With r2SCAN+rVV10, we obtain for InGaTe3Se2 (Cm, No. 8) (temperature: 300) a phonon thermal conductivity κph in the direction where it is highest, from the Boltzmann equation with r2SCAN at 300 K of 4.08 W/mK, a κL (avg., isotopically pure, 300 K, r2SCAN-BTE) of 2.01 W/mK, a four-phonon scattering fraction for heat-carrying modes at 300 K from the Boltzmann transport equation with r2SCAN of 12.2 %, a phonon mean free path at 50% cumulative lattice thermal conductivity at 300 K (BTE, r2SCAN) of 17.6 nm, a κ_lat along the a axis at 300 K from the phonon Boltzmann equation in r2SCAN of 0.90 W/mK and a κph(300 K) parallel to b from the Peierls–Boltzmann equation at the r²SCAN level of 4.08 W/mK.
With DFT-r2SCAN, we obtain for chalcopyrite BeSiN2 (I-42d) (temperature: 300, grain: 20) a phonon thermal conductivity κph in the direction where it is highest, from the Boltzmann equation with r2SCAN at 300 K of 204.95 W/mK, a κL (avg., isotopically pure, 300 K, r2SCAN-BTE) of 187.47 W/mK, a four-phonon scattering fraction for heat-carrying modes at 300 K from the Boltzmann transport equation with r2SCAN of 2.1 %, a phonon mean free path at 50% cumulative lattice thermal conductivity at 300 K (BTE, r2SCAN) of 179.9 nm, a κ_lat along the a axis at 300 K from the phonon Boltzmann equation in r2SCAN of 166.61 W/mK and a κph(300 K) parallel to b from the Peierls–Boltzmann equation at the r²SCAN level of 166.61 W/mK.
With r2SCAN+rVV10, we obtain for CsBaP (Pbcn) a phonon thermal conductivity κph in the direction where it is highest, from the Boltzmann equation with r2SCAN at 300 K of 0.71 W/mK.
Calculations on Pb4SbP3 (P-3) (temperature: 300) with r2SCAN+rVV10 yield a phonon thermal conductivity κph in the direction where it is highest, from the Boltzmann equation with r2SCAN at 300 K of 1.28 W/mK, a κL (avg., isotopically pure, 300 K, r2SCAN-BTE) of 1.01 W/mK, a four-phonon scattering fraction for heat-carrying modes at 300 K from the Boltzmann transport equation with r2SCAN of 10.8 %, a phonon mean free path at 50% cumulative lattice thermal conductivity at 300 K (BTE, r2SCAN) of 67.1 nm, a κ_lat along the a axis at 300 K from the phonon Boltzmann equation in r2SCAN of 1.28 W/mK and a κph(300 K) parallel to b from the Peierls–Boltzmann equation at the r²SCAN level of 1.28 W/mK.
Calculations on ordered Mg0.5Cd0.5S (P3m1, No. 156) (temperature: 300) with r2SCAN+rVV10 yield a phonon thermal conductivity κph in the direction where it is highest, from the Boltzmann equation with r2SCAN at 300 K of 11.20 W/mK, a κL (avg., isotopically pure, 300 K, r2SCAN-BTE) of 8.80 W/mK, a four-phonon scattering fraction for heat-carrying modes at 300 K from the Boltzmann transport equation with r2SCAN of 18.3 %, a phonon mean free path at 50% cumulative lattice thermal conductivity at 300 K (BTE, r2SCAN) of 34.4 nm, a κ_lat along the a axis at 300 K from the phonon Boltzmann equation in r2SCAN of 11.20 W/mK and a κph(300 K) parallel to b from the Peierls–Boltzmann equation at the r²SCAN level of 11.20 W/mK.
With DFT-r2SCAN, we obtain for DyInO3 (R-3, No. 148) (temperature: 300) a phonon thermal conductivity κph in the direction where it is highest, from the Boltzmann equation with r2SCAN at 300 K of 9.92 W/mK, a κL (avg., isotopically pure, 300 K, r2SCAN-BTE) of 9.73 W/mK, a four-phonon scattering fraction for heat-carrying modes at 300 K from the Boltzmann transport equation with r2SCAN of 4.0 %, a phonon mean free path at 50% cumulative lattice thermal conductivity at 300 K (BTE, r2SCAN) of 119.1 nm, a κ_lat along the a axis at 300 K from the phonon Boltzmann equation in r2SCAN of 9.92 W/mK and a κph(300 K) parallel to b from the Peierls–Boltzmann equation at the r²SCAN level of 9.92 W/mK.
With DFT-r2SCAN, we obtain for CaSn(BO3)2 (R-3) (temperature: 300) a phonon thermal conductivity κph in the direction where it is highest, from the Boltzmann equation with r2SCAN at 300 K of 13.04 W/mK, a κL (avg., isotopically pure, 300 K, r2SCAN-BTE) of 11.47 W/mK, a four-phonon scattering fraction for heat-carrying modes at 300 K from the Boltzmann transport equation with r2SCAN of 4.3 %, a phonon mean free path at 50% cumulative lattice thermal conductivity at 300 K (BTE, r2SCAN) of 52.9 nm, a κ_lat along the a axis at 300 K from the phonon Boltzmann equation in r2SCAN of 13.04 W/mK and a κph(300 K) parallel to b from the Peierls–Boltzmann equation at the r²SCAN level of 13.04 W/mK.
Calculations on ordered Ge0.875Si0.125O2 (Immm, No. 71) (temperature: 300) with DFT-r2SCAN yield a phonon thermal conductivity κph in the direction where it is highest, from the Boltzmann equation with r2SCAN at 300 K of 36.02 W/mK, a κL (avg., isotopically pure, 300 K, r2SCAN-BTE) of 33.24 W/mK, a four-phonon scattering fraction for heat-carrying modes at 300 K from the Boltzmann transport equation with r2SCAN of 2.4 %, a phonon mean free path at 50% cumulative lattice thermal conductivity at 300 K (BTE, r2SCAN) of 97.2 nm, a κ_lat along the a axis at 300 K from the phonon Boltzmann equation in r2SCAN of 30.62 W/mK and a κph(300 K) parallel to b from the Peierls–Boltzmann equation at the r²SCAN level of 29.32 W/mK.
With r2SCAN+rVV10, we obtain for Cd4SiAs4 (P-421c, No. 114) (temperature: 300) a phonon thermal conductivity κph in the direction where it is highest, from the Boltzmann equation with r2SCAN at 300 K of 0.60 W/mK, a κL (avg., isotopically pure, 300 K, r2SCAN-BTE) of 0.57 W/mK, a four-phonon scattering fraction for heat-carrying modes at 300 K from the Boltzmann transport equation with r2SCAN of 14.0 %, a phonon mean free path at 50% cumulative lattice thermal conductivity at 300 K (BTE, r2SCAN) of 4.3 nm, a κ_lat along the a axis at 300 K from the phonon Boltzmann equation in r2SCAN of 0.60 W/mK and a κph(300 K) parallel to b from the Peierls–Boltzmann equation at the r²SCAN level of 0.60 W/mK.
With DFT-r2SCAN, we obtain for Li3Zr3TiNi4In3Pb (R3m, No. 160) (temperature: 300) a phonon thermal conductivity κph in the direction where it is highest, from the Boltzmann equation with r2SCAN at 300 K of 4.65 W/mK, a κL (avg., isotopically pure, 300 K, r2SCAN-BTE) of 4.73 W/mK, a four-phonon scattering fraction for heat-carrying modes at 300 K from the Boltzmann transport equation with r2SCAN of 4.1 %, a phonon mean free path at 50% cumulative lattice thermal conductivity at 300 K (BTE, r2SCAN) of 43.7 nm, a κ_lat along the a axis at 300 K from the phonon Boltzmann equation in r2SCAN of 4.65 W/mK and a κph(300 K) parallel to b from the Peierls–Boltzmann equation at the r²SCAN level of 4.65 W/mK.
Calculations on KTlBaZn2Si2Te8 (P222, No. 16) (temperature: 300) with DFT-r2SCAN yield a phonon thermal conductivity κph in the direction where it is highest, from the Boltzmann equation with r2SCAN at 300 K of 0.61 W/mK, a κL (avg., isotopically pure, 300 K, r2SCAN-BTE) of 0.37 W/mK, a four-phonon scattering fraction for heat-carrying modes at 300 K from the Boltzmann transport equation with r2SCAN of 23.3 %, a phonon mean free path at 50% cumulative lattice thermal conductivity at 300 K (BTE, r2SCAN) of 3.0 nm, a κ_lat along the a axis at 300 K from the phonon Boltzmann equation in r2SCAN of 0.21 W/mK and a κph(300 K) parallel to b from the Peierls–Boltzmann equation at the r²SCAN level of 0.27 W/mK.
Calculations on ordered Ga0.2Al0.8P (R3m, No. 160) with r2SCAN+rVV10 yield a phonon thermal conductivity κph in the direction where it is highest, from the Boltzmann equation with r2SCAN at 300 K of 64.41 W/mK.
With r2SCAN+rVV10, we obtain for ordered SnTe0.5Se0.5 (Pmc21, No. 26) (temperature: 300) a phonon thermal conductivity κph in the direction where it is highest, from the Boltzmann equation with r2SCAN at 300 K of 1.77 W/mK, a κL (avg., isotopically pure, 300 K, r2SCAN-BTE) of 1.14 W/mK, a four-phonon scattering fraction for heat-carrying modes at 300 K from the Boltzmann transport equation with r2SCAN of 17.6 %, a phonon mean free path at 50% cumulative lattice thermal conductivity at 300 K (BTE, r2SCAN) of 9.8 nm, a κ_lat along the a axis at 300 K from the phonon Boltzmann equation in r2SCAN of 1.77 W/mK and a κph(300 K) parallel to b from the Peierls–Boltzmann equation at the r²SCAN level of 0.92 W/mK.
Calculations on YTaRu4SnGe (P4/mmm, No. 123) (temperature: 300) with DFT-r2SCAN (remark: without scattering by electrons) yield a phonon thermal conductivity κph in the direction where it is highest, from the Boltzmann equation with r2SCAN at 300 K of 11.10 W/mK, a κL (avg., isotopically pure, 300 K, r2SCAN-BTE) of 11.51 W/mK, a κ_lat along the a axis at 300 K from the phonon Boltzmann equation in r2SCAN of 11.10 W/mK, a κph(300 K) parallel to b from the Peierls–Boltzmann equation at the r²SCAN level of 11.10 W/mK and a c-axis phonon thermal conductivity κph at T = 300 K (Boltzmann transport equation, r²SCAN meta-GGA) of 8.49 W/mK.
Calculations on MgAl2SiAs4 (Pmn21, No. 31) (temperature: 300) with DFT-r2SCAN yield a phonon thermal conductivity κph in the direction where it is highest, from the Boltzmann equation with r2SCAN at 300 K of 28.44 W/mK, a κL (avg., isotopically pure, 300 K, r2SCAN-BTE) of 28.46 W/mK, a four-phonon scattering fraction for heat-carrying modes at 300 K from the Boltzmann transport equation with r2SCAN of 10.3 %, a phonon mean free path at 50% cumulative lattice thermal conductivity at 300 K (BTE, r2SCAN) of 304.8 nm, a κ_lat along the a axis at 300 K from the phonon Boltzmann equation in r2SCAN of 28.11 W/mK and a κph(300 K) parallel to b from the Peierls–Boltzmann equation at the r²SCAN level of 28.22 W/mK.
Measurements on BiTeI (P3m1) find a thermal conductivity of 0.86 W/(m K) (in the basal plane, 295 K, less the electrons' part). With r2SCAN+rVV10, we obtain for BiTeI (R-3m, No. 166) (temperature: 300) a phonon thermal conductivity κph in the direction where it is highest, from the Boltzmann equation with r2SCAN at 300 K of 3.16 W/mK, a κL (avg., isotopically pure, 300 K, r2SCAN-BTE) of 2.32 W/mK, a four-phonon scattering fraction for heat-carrying modes at 300 K from the Boltzmann transport equation with r2SCAN of 13.2 %, a phonon mean free path at 50% cumulative lattice thermal conductivity at 300 K (BTE, r2SCAN) of 21.6 nm, a κ_lat along the a axis at 300 K from the phonon Boltzmann equation in r2SCAN of 3.16 W/mK and a κph(300 K) parallel to b from the Peierls–Boltzmann equation at the r²SCAN level of 3.16 W/mK.
Calculations on LiMgAlF6 (P-31c) (temperature: 300) with DFT-r2SCAN yield a phonon thermal conductivity κph in the direction where it is highest, from the Boltzmann equation with r2SCAN at 300 K of 7.57 W/mK, a κL (avg., isotopically pure, 300 K, r2SCAN-BTE) of 7.51 W/mK, a four-phonon scattering fraction for heat-carrying modes at 300 K from the Boltzmann transport equation with r2SCAN of 6.0 %, a phonon mean free path at 50% cumulative lattice thermal conductivity at 300 K (BTE, r2SCAN) of 17.9 nm, a κ_lat along the a axis at 300 K from the phonon Boltzmann equation in r2SCAN of 7.43 W/mK and a κph(300 K) parallel to b from the Peierls–Boltzmann equation at the r²SCAN level of 7.43 W/mK.
With r2SCAN+rVV10, we obtain for AgAuAs2Te2 (C2) a phonon thermal conductivity κph in the direction where it is highest, from the Boltzmann equation with r2SCAN at 300 K of 2.03 W/mK.
With r2SCAN+rVV10, we obtain for MgZnTeSe (R3m, No. 160) a phonon thermal conductivity κph in the direction where it is highest, from the Boltzmann equation with r2SCAN at 300 K of 15.03 W/mK and a gain in phonon thermal conductivity at 300 K on removing isotope scattering (r2SCAN with a dispersion correction) of 4.8 %.
With DFT-r2SCAN, we obtain for α-AlF3 (R-3c, No. 167) a phonon thermal conductivity κph in the direction where it is highest, from the Boltzmann equation with r2SCAN at 300 K of 25.34 W/mK.
Calculations on beta-KSiH3 (Pnma, No. 62) (temperature: 300) with DFT-r2SCAN yield a phonon thermal conductivity κph in the direction where it is highest, from the Boltzmann equation with r2SCAN at 300 K of 1.75 W/mK, a κL (avg., isotopically pure, 300 K, r2SCAN-BTE) of 1.64 W/mK, a four-phonon scattering fraction for heat-carrying modes at 300 K from the Boltzmann transport equation with r2SCAN of 19.2 %, a phonon mean free path at 50% cumulative lattice thermal conductivity at 300 K (BTE, r2SCAN) of 7.6 nm, a κ_lat along the a axis at 300 K from the phonon Boltzmann equation in r2SCAN of 1.66 W/mK and a κph(300 K) parallel to b from the Peierls–Boltzmann equation at the r²SCAN level of 1.75 W/mK.
Calculations on ordered In0.25Ga0.75S (Cmce, No. 64) with r2SCAN+rVV10 yield a phonon thermal conductivity κph in the direction where it is highest, from the Boltzmann equation with r2SCAN at 300 K of 17.03 W/mK.
With DFT-r2SCAN, we obtain for FrNb3O8 (R-3c, No. 167) (temperature: 300) a phonon thermal conductivity κph in the direction where it is highest, from the Boltzmann equation with r2SCAN at 300 K of 1.96 W/mK, a κL (avg., isotopically pure, 300 K, r2SCAN-BTE) of 1.39 W/mK, a four-phonon scattering fraction for heat-carrying modes at 300 K from the Boltzmann transport equation with r2SCAN of 6.3 %, a phonon mean free path at 50% cumulative lattice thermal conductivity at 300 K (BTE, r2SCAN) of 43.2 nm, a κ_lat along the a axis at 300 K from the phonon Boltzmann equation in r2SCAN of 1.10 W/mK and a κph(300 K) parallel to b from the Peierls–Boltzmann equation at the r²SCAN level of 1.10 W/mK.
Calculations on L21 Ru2ZrSn (temperature: 300) with DFT-r2SCAN (remark: without scattering by electrons) yield a phonon thermal conductivity κph in the direction where it is highest, from the Boltzmann equation with r2SCAN at 300 K of 26.97 W/mK, a κL (avg., isotopically pure, 300 K, r2SCAN-BTE) of 37.19 W/mK, a κ_lat along the a axis at 300 K from the phonon Boltzmann equation in r2SCAN of 26.97 W/mK, a κph(300 K) parallel to b from the Peierls–Boltzmann equation at the r²SCAN level of 26.97 W/mK and a c-axis phonon thermal conductivity κph at T = 300 K (Boltzmann transport equation, r²SCAN meta-GGA) of 26.97 W/mK.
Calculations on AgIn2AsTe2 (I-4m2, No. 119) with r2SCAN+rVV10 yield a phonon thermal conductivity κph in the direction where it is highest, from the Boltzmann equation with r2SCAN at 300 K of 2.31 W/mK.
With r2SCAN+rVV10, we obtain for Sb2Te3 (Pnma, No. 62) (temperature: 300) a phonon thermal conductivity κph in the direction where it is highest, from the Boltzmann equation with r2SCAN at 300 K of 1.65 W/mK, a κL (avg., isotopically pure, 300 K, r2SCAN-BTE) of 0.90 W/mK, a four-phonon scattering fraction for heat-carrying modes at 300 K from the Boltzmann transport equation with r2SCAN of 7.9 % and a phonon mean free path at 50% cumulative lattice thermal conductivity at 300 K (BTE, r2SCAN) of 16.0 nm.
With DFT-r2SCAN, we obtain for MnGe3O8 (Cmmm) (temperature: 300) (remark: without scattering by spins) a phonon thermal conductivity κph in the direction where it is highest, from the Boltzmann equation with r2SCAN at 300 K of 51.89 W/mK, a κL (avg., isotopically pure, 300 K, r2SCAN-BTE) of 41.86 W/mK, a κ_lat along the a axis at 300 K from the phonon Boltzmann equation in r2SCAN of 36.17 W/mK, a κph(300 K) parallel to b from the Peierls–Boltzmann equation at the r²SCAN level of 32.32 W/mK and a c-axis phonon thermal conductivity κph at T = 300 K (Boltzmann transport equation, r²SCAN meta-GGA) of 51.89 W/mK.
Calculations on CuAuGaAlTe4 (I-4) (temperature: 300) with r2SCAN+rVV10 yield a phonon thermal conductivity κph in the direction where it is highest, from the Boltzmann equation with r2SCAN at 300 K of 1.83 W/mK, a κL (avg., isotopically pure, 300 K, r2SCAN-BTE) of 1.65 W/mK, a four-phonon scattering fraction for heat-carrying modes at 300 K from the Boltzmann transport equation with r2SCAN of 23.6 %, a phonon mean free path at 50% cumulative lattice thermal conductivity at 300 K (BTE, r2SCAN) of 38.0 nm, a κ_lat along the a axis at 300 K from the phonon Boltzmann equation in r2SCAN of 1.83 W/mK and a κph(300 K) parallel to b from the Peierls–Boltzmann equation at the r²SCAN level of 1.83 W/mK.
With DFT-r2SCAN, we obtain for RbNaMgCl4 (Pnma, No. 62) (temperature: 300) a phonon thermal conductivity κph in the direction where it is highest, from the Boltzmann equation with r2SCAN at 300 K of 0.70 W/mK, a κL (avg., isotopically pure, 300 K, r2SCAN-BTE) of 0.58 W/mK, a four-phonon scattering fraction for heat-carrying modes at 300 K from the Boltzmann transport equation with r2SCAN of 16.2 %, a phonon mean free path at 50% cumulative lattice thermal conductivity at 300 K (BTE, r2SCAN) of 10.0 nm, a κ_lat along the a axis at 300 K from the phonon Boltzmann equation in r2SCAN of 0.49 W/mK and a κph(300 K) parallel to b from the Peierls–Boltzmann equation at the r²SCAN level of 0.52 W/mK.
With DFT-r2SCAN, we obtain for Be2BPN4 (Pc, No. 7) (temperature: 300) a phonon thermal conductivity κph in the direction where it is highest, from the Boltzmann equation with r2SCAN at 300 K of 211.78 W/mK, a κL (avg., isotopically pure, 300 K, r2SCAN-BTE) of 204.93 W/mK, a four-phonon scattering fraction for heat-carrying modes at 300 K from the Boltzmann transport equation with r2SCAN of 1.5 %, a phonon mean free path at 50% cumulative lattice thermal conductivity at 300 K (BTE, r2SCAN) of 219.2 nm, a κ_lat along the a axis at 300 K from the phonon Boltzmann equation in r2SCAN of 190.49 W/mK and a κph(300 K) parallel to b from the Peierls–Boltzmann equation at the r²SCAN level of 197.57 W/mK.
In the lab, CdGeAs2 (I-42d) shows a thermal conductivity of 4.18 W/(m K) (single crystal, in the basal plane). With DFT-r2SCAN, we obtain for chalcopyrite CdGeAs2 (I-42d) (temperature: 300, grain: 50) a phonon thermal conductivity κph in the direction where it is highest, from the Boltzmann equation with r2SCAN at 300 K of 7.47 W/mK, a κL (avg., isotopically pure, 300 K, r2SCAN-BTE) of 7.42 W/mK, a four-phonon scattering fraction for heat-carrying modes at 300 K from the Boltzmann transport equation with r2SCAN of 12.6 %, a phonon mean free path at 50% cumulative lattice thermal conductivity at 300 K (BTE, r2SCAN) of 241.1 nm, a κ_lat along the a axis at 300 K from the phonon Boltzmann equation in r2SCAN of 7.27 W/mK and a κph(300 K) parallel to b from the Peierls–Boltzmann equation at the r²SCAN level of 7.27 W/mK.
Calculations on rocksalt MgS (temperature: 300, grain: 20) with r2SCAN+rVV10 yield a phonon thermal conductivity κph in the direction where it is highest, from the Boltzmann equation with r2SCAN at 300 K of 19.00 W/mK, a κL (avg., isotopically pure, 300 K, r2SCAN-BTE) of 20.11 W/mK, a four-phonon scattering fraction for heat-carrying modes at 300 K from the Boltzmann transport equation with r2SCAN of 20.3 %, a phonon mean free path at 50% cumulative lattice thermal conductivity at 300 K (BTE, r2SCAN) of 20.3 nm, a κ_lat along the a axis at 300 K from the phonon Boltzmann equation in r2SCAN of 19.00 W/mK and a κph(300 K) parallel to b from the Peierls–Boltzmann equation at the r²SCAN level of 19.00 W/mK.